Computed values

compound, space group, case, functional, remark, result, measured
tetragonal RhPdIn2, P4/mmm, started as P4/mmm (form 1), LAK, -, density of states within about 0.4 eV of the Fermi level 0.402 states/eV per atom, -
tetragonal Pd2CuSn, P4/mmm, at 6 GPa, DFT-r2SCAN, -, volume 14.8 Å³ per atom, -
tetragonal ScPt5As, P4/mmm, -, rMS-RPBEl, -, volume 16.1 Å³ per atom, -
cubic ScNi4In, F-43m, -, MGGAC, -, density of states within about 0.2 eV of the Fermi level 0.705 states/eV per atom, -
beta-InSe, -, +1% biaxial strain in the (0001) plane, GW (G0W0@PBE), -, calculated smallest direct gap 0.857 eV, "unstrained InSe (P63/mmc): band gap 1.34 eV (12 K, photoluminescence)"
rhombohedral MgY2HfO6, R-3, -, DFT-r2SCAN, -, elastic constant C13 39.53 GPa; elastic constant C33 137.7 GPa; elastic constant C44 51.60 GPa; Poisson's ratio (Hill average) 0.246; longitudinal speed of sound in a polycrystal 5.837 km/s; transverse speed of sound in a polycrystal 3.385 km/s, -
trigonal BaCrV2O8, P-3m1, -, MS2, -, density of states within about 0.4 eV of the Fermi level 0.229 states/eV per atom; spin polarisation near the Fermi level 99.30 %; largest spin moment on one atom 1.899 μB, -
C13H12N2O2, P-1, -, HSE06+D3, -, lattice constant a 6.638 Å; lattice constant b 8.909 Å; lattice constant c 10.61 Å; density 1.383 g/cm³; mean distance to the nearest neighbour 1.149 Å; shortest distance from C to its first shell of neighbours 1.081 Å, "a = 6.737, b = 9.515, c = 10.495 Å (single crystal, 298 K, single-crystal X-ray diffraction, on the paper's own axes)"
cubic Hf2Zr6ON, Fm-3m, +1% uniaxial strain along [110], rSCAN, -, density of states within about 0.2 eV of the Fermi level 0.779 states/eV per atom, -
rhombohedral Ag2SnCl6, R-3, "-3% biaxial strain in the (0001) plane, other dimensions held", HSE06+D3(BJ), -, calculated smallest direct gap 3.302 eV, -
cubic Ta3Os, Pm-3n, +0.75% uniaxial strain along [110], DFT-HSE06, -, calculated band gap 0.00 eV, -
orthorhombic Cd3SnS3Te, Amm2, -, DFT-r2SCAN, -, density 5.942 g/cm³; mean distance to the nearest neighbour 2.736 Å; lattice constant a 4.129 Å; lattice constant b 11.16 Å; lattice constant c 8.241 Å; mean distance from the Cd site to its 6 nearest neighbours 2.866 Å, -
tetragonal Fe4Al3, I4/mmm, -, BLYP, -, density of states within about 0.2 eV of the Fermi level 0.641 states/eV per atom; spin polarisation near the Fermi level -23.72 %; largest spin moment on one atom 2.163 μB, -
cubic Nb, Fd-3m, -, DFT-r2SCAN, -, bulk modulus 176 GPa, "Nb (Im-3m): bulk modulus 169 GPa (298 K, isothermal, ultrasonic)"
trigonal W2RuPd2Si4, P3m1, -, DFT-PBEsol, -, volume 16.2 Å³ per atom, -
elpasolite Cs2KInF6, -, -, TPSS, -, calculated band gap 6.11 eV, -
monoclinic ZrVS3Se, Pm, -1.5% uniaxial strain along [010], rVV10, -, "density of states within about 0.2 eV of the Fermi level 0.474 states/eV per atom; spin polarisation near the Fermi level 84.52 %; largest spin moment on one atom 1.060 μB; energy relative to the unstrained cell 1.581 meV/atom; uniaxial stress, positive in tension -1.651 GPa", -
TiAuAg, I4mm, -, DFT-r2SCAN, -, net magnetic moment 0.21 μB per atom, -
tetragonal HfCr3N2, P4mm, -, DFT-r2SCAN, doubtful, volume 11.5 Å³ per atom, -
orthorhombic Mo2NiCuAl6, Amm2, -, DFT-HSE06, -, density of states within about 0.2 eV of the Fermi level 0.299 states/eV per atom, -
rhombohedral Co4As4Te3Se, R3, on the lattice of Ir4As4Te3Se, DFT-PBEsol, doubtful: the gap is so narrow that the bands may be inverted, hole mass (harmonic mean over directions) 0.406 m_e, -
hexagonal MoTaS2Se2, P-6m2, -, DFT (LDA), -, density of states within about 0.2 eV of the Fermi level 0.497 states/eV per atom, -
orthorhombic Al4CO4, Cmc2_1, +0.5% uniaxial strain along [100], MACE-MPA-0 (machine-learned potential), -, volume 12.6 Å³ per atom, unstrained Al4CO4 (Cmc21): volume 12.46 Å³/atom (diffraction)
orthorhombic RuGa2, Fddd, +0.5% biaxial strain in the (001) plane, QSGW, -, calculated smallest direct gap 1.619 eV, -